Computed values

tetragonal FeCoPd4 (P4/mmm) was studied in EAM (force field), where its elastic modulus C44 equals 86.58 GPa, its VRH Poisson's ratio equals 0.361, its polycrystalline longitudinal sound velocity equals 4.968 km/s, its transverse acoustic velocity vT in polycrystalline form equals 2.316 km/s and its Debye characteristic temperature from elastic data equals 324.2 K. rhombohedral YInSe2 (R3m) was studied in PBEsol, where its elastic modulus C44 equals 20.07 GPa, its VRH Poisson's ratio equals 0.282, its polycrystalline longitudinal sound velocity equals 3.559 km/s, its transverse acoustic velocity vT in polycrystalline form equals 1.962 km/s and its Debye characteristic temperature from elastic data equals 216.1 K. galena (lead sulphide) (Fm-3m) was studied in rev-vdW-DF2, where its elastic modulus C44 equals 44.59 GPa, its VRH Poisson's ratio equals 0.256, its polycrystalline longitudinal sound velocity equals 3.598 km/s, its transverse acoustic velocity vT in polycrystalline form equals 2.061 km/s and its Debye characteristic temperature from elastic data equals 226.6 K. When it is measured, the C44 is 24.8 GPa (galena, single crystal, 298 K), the Poisson's ratio is 0.28 (galena, isotropic mean value for mineral), the longitudinal speed of sound is 3460 m/s (NaCl type), the transverse speed of sound is 2.049 km/s (295 K, Voigt-Reuss-Hill average of measured elastic constants) and the Debye temperature is 229 K (from elastic constants). Within MACE-MPA-0 (machine-learned potential), CaHgO2 (P63/mmc) is found to have an elastic modulus C44 of 2.96 GPa and a VRH Poisson's ratio of 0.388. Rh3Ni (I4/mmm) was studied in r2SCAN (remark: doubtful), where its elastic modulus C44 equals 164.1 GPa, its VRH Poisson's ratio equals 0.278, its polycrystalline longitudinal sound velocity equals 6.094 km/s, its transverse acoustic velocity vT in polycrystalline form equals 3.377 km/s and its Debye characteristic temperature from elastic data equals 475.4 K. tetragonal Pt4Cu (I4/m) was studied in EAM (force field), where its elastic modulus C44 equals 97.83 GPa, its VRH Poisson's ratio equals 0.376, its polycrystalline longitudinal sound velocity equals 4.327 km/s, its transverse acoustic velocity vT in polycrystalline form equals 1.929 km/s and its Debye characteristic temperature from elastic data equals 267.9 K. Within MACE-MPA-0 (machine-learned potential), tetragonal Nb5Te4 (I4/m) is found to have an elastic modulus C44 of 53.42 GPa, a VRH Poisson's ratio of 0.331, a polycrystalline longitudinal sound velocity of 4.169 km/s, a transverse acoustic velocity vT in polycrystalline form of 2.095 km/s and a Debye characteristic temperature from elastic data of 250.9 K. Within r2SCAN, rhombohedral KNa2Au3As2 (R-3m) is found to have an elastic modulus C44 of 17.97 GPa, a VRH Poisson's ratio of 0.315, a polycrystalline longitudinal sound velocity of 2.751 km/s, a transverse acoustic velocity vT in polycrystalline form of 1.431 km/s and a Debye characteristic temperature from elastic data of 164.8 K. Within r2SCAN, rhombohedral CsKO8Br2 (R-3m) is found to have an elastic modulus C44 of 8.49 GPa, a VRH Poisson's ratio of 0.331, a polycrystalline longitudinal sound velocity of 2.680 km/s, a transverse acoustic velocity vT in polycrystalline form of 1.347 km/s and a Debye characteristic temperature from elastic data of 170.3 K. Within SevenNet-0 (machine-learned potential), tetragonal LaIrGe2Si (I4mm) is found to have an elastic modulus C44 of 26.04 GPa, a VRH Poisson's ratio of 0.416, a polycrystalline longitudinal sound velocity of 4.243 km/s, a transverse acoustic velocity vT in polycrystalline form of 1.611 km/s and a Debye characteristic temperature from elastic data of 201.6 K. In2Ga2PSb3 (R-3m) was studied in PET-OMAD-S (machine-learned potential), where its elastic modulus C44 equals 28.85 GPa, its VRH Poisson's ratio equals 0.353, its polycrystalline longitudinal sound velocity equals 3.494 km/s, its transverse acoustic velocity vT in polycrystalline form equals 1.667 km/s and its Debye characteristic temperature from elastic data equals 195.1 K. Within MACE-MPA-0 (machine-learned potential), rhombohedral SrCaNiZn (R3m) is found to have an elastic modulus C44 of 9.81 GPa, a VRH Poisson's ratio of 0.292, a polycrystalline longitudinal sound velocity of 3.461 km/s, a transverse acoustic velocity vT in polycrystalline form of 1.875 km/s and a Debye characteristic temperature from elastic data of 201.6 K. Within SevenNet-l3i5 (machine-learned potential), MnIr4 (I4/m) (remark: not the ground state) is found to have an elastic modulus C44 of 189.8 GPa, a VRH Poisson's ratio of 0.323, a polycrystalline longitudinal sound velocity of 4.908 km/s, a transverse acoustic velocity vT in polycrystalline form of 2.509 km/s and a Debye characteristic temperature from elastic data of 347.6 K. Within PET-OMAD-S (machine-learned potential), In6GaAs2Sb5 (R3m) is found to have an elastic modulus C44 of 19.55 GPa, a VRH Poisson's ratio of 0.297 and a theoretical Vickers hardness (Hv, empirical model) of 3.205 GPa. Within SevenNet-0 (machine-learned potential), tetragonal Rh2NiAl3 (P4/mmm) is found to have an elastic modulus C44 of 55.15 GPa, a VRH Poisson's ratio of 0.403, a polycrystalline longitudinal sound velocity of 5.559 km/s, a transverse acoustic velocity vT in polycrystalline form of 2.241 km/s and a Debye characteristic temperature from elastic data of 320.5 K. tetragonal PdNi4 (I4/m) was studied in SevenNet-l3i5 (machine-learned potential), where its elastic modulus C44 equals 86.63 GPa, its VRH Poisson's ratio equals 0.356, its polycrystalline longitudinal sound velocity equals 5.313 km/s, its transverse acoustic velocity vT in polycrystalline form equals 2.510 km/s and its Debye characteristic temperature from elastic data equals 368.9 K.